{"formula": "Ti₂NbAl", "sg": "I4/mmm", "case": "(114) slab", "xc": "r²SCAN", "work function φ [eV]": 4.38}
{"formula": "Ba(OH)Cl·2H₂O", "sg": "P4/nmm", "xc": "r2SCAN+rVV10", "net magnetic moment μ [μ_B/atom]": 0.00}
{"formula": "CsMnCl₃", "sg": "P6₃/mmc", "measured": "CsMnCl3 (R3m): volume = 28.11 Å³/atom (diffraction)", "xc": "r2SCAN+U", "V/N [Å3/atom]": 29.2}
{"formula": "Be₂B₂O₃", "sg": "I4₁/amd", "xc": "r²SCAN", "modulus of elasticity in shear [GPa]": 149, "Young's modulus E [GPa]": 363}